## monoclinic TaLuO4 (space group P21)
r2SCAN results
energy above the convex hull of competing phases: 60 meV per atom

## orthorhombic Cs2PoSeS (space group Imm2)
r2SCAN, of the electrons alone, at long wavelengths results
optical index n: 2.441
double refraction: 1.049

## orthorhombic BaOCNI (space group Pnma)
r2SCAN+rVV10 results
max. Brillouin FOM (n⁷p²/ρv): 251.8 10⁻⁹ m² s/kg
orientation-averaged dn/dp: 17.88 10⁻³ per GPa
stress-optical constant C_max: 7.1 per TPa
highest AO figure of merit for longitudinal acoustic waves: 11.56 10⁻¹⁵ s³/kg

## orthorhombic ZrCuNaSe3 (space group Pnma)
HSE06 results
calculated direct gap Eg^dir: 1.04 eV
experiment: optical gap 1.0 eV (at an unstated temperature, by diffuse reflectance, on a powder)

## ThPd2Ge2 (space group P4/nmm)
anisotropic Eliashberg theory in r2SCAN results
Tc (anisotropic Eliashberg, r2SCAN): 0.6 K

## orthorhombic Ge2ON2 (space group Cmc21), gap: HSE06, wavelength: 589, thickness: 500
r2SCAN+rVV10 with independent particles and HSE06's gap, at 589 nm results
refractive index at 589 nm (for photon energies below the direct gap): 1.94
refractive-index anisotropy Δn at 589 nm (when below the direct energy gap): 0.095

## beta-MnSe
HSE06 results
volume: 25.8 A^3/atom
experiment: volume 24.64 Å³/atom (diffraction)

## trigonal AcLaI2 (space group P-3m1)
r2SCAN results
net magnetic moment μ: 0.00 μ_B/atom

## monoclinic Ge2ICl3 (space group P21/m)
HSE06 results
calculated Eg: 2.93 eV

## 2H-PbI2 (space group P-3m1), temperature: 300, bands: hse06, carriers: electrons, doping: 19
strained cells' stresses (r2SCAN+rVV10) results
longitudinal modulus used as AMSET input: 24 GPa

## monoclinic K2Si4O9 (space group C2)
r2SCAN, of the electrons alone, at long wavelengths results
optical index n: 1.479
double refraction: 0.006
experiment: K2Si4O9 (amorphous): refractive index 1.495 (at 589 nm)

## tetragonal Pb4BaSe5 (space group I4/mmm)
r2SCAN+rVV10 results
crystal density: 7.40 g/cm3
energy above the convex hull of competing phases: 23 meV per atom
E_coh per atom: 3.79 eV atom⁻¹

## rhombohedral La2H5 (space group R-3m), wavelength: 633, thickness: 10
r2SCAN+rVV10 results
CIE 1976 a,b chroma: 4
total solar absorptance of a smooth, flat surface: 71 %
visible light transmittance of a film 10 nm thick: 61 %
spectral width of the hyperbolic region: 0.17 eV
ΔR between polarizations at 633 nm: 0 points

## rhombohedral Ga2Ba2H9F (space group R3)
a learned potential, harmonic, on a structure that the potential relaxed and DFT didn't results
MLIP-predicted lowest ω_opt(Γ) (< 0 if imaginary): 46 cm-1
ML-potential frequency of the top Gamma-point phonon excluding the LO shift: 1880 cm-1
lowest phonon frequency at cell-doubling wavevectors from a machine-learning potential (negative if imaginary): 24 cm-1
most negative phonon frequency (MLIP, 0 if no imaginary modes): 0 cm-1
phonon ω_max (MLIP): 1889 cm-1
mean phonon frequency ⟨ω⟩ (MLIP): 705 cm-1

## monoclinic Li2MoO5H2 (space group Cc)
r2SCAN+rVV10 results
crystal density: 3.53 g/cm3
energy above the convex hull of competing phases: 99 meV per atom
E_coh per atom: 4.67 eV atom⁻¹

## monoclinic NbLi3O4 (space group C2/m)
r2SCAN+rVV10 results
energy above the convex hull of competing phases: 26 meV per atom

## tetragonal LaNaS2 (space group I41/amd)
DD-r2SCANH with spin-orbit coupling results
calculated Eg: 3.92 eV

## orthorhombic Al3LaP4 (space group Ama2)
r2SCAN results
net magnetic moment μ: 0.00 μ_B/atom

## TlSb5S8 (space group Pc)
r2SCAN results
high-frequency dielectric constant ε∞: 9.48

## rhombohedral Cs2SnO6H6 (space group R-3)
r2SCAN+rVV10 results
calculated Eg: 4.39 eV

## tetragonal ScBiBa2O5 (space group I4mm)
r2SCAN+rVV10 results
crystal density: 6.80 g/cm3
E_coh per atom: 5.64 eV atom⁻¹

## RuGa2 (space group I4/mmm)
r2SCAN+rVV10 results
net magnetic moment μ: 0.00 μ_B/atom

## rhombohedral Al2CuNiSi2 (space group R3m)
r2SCAN results
room-temperature resistivity: 5.6 uOhm cm

## cubic NiMgCaH4 (space group P213)
r2SCAN+rVV10 results
net magnetic moment μ: 0.00 μ_B/atom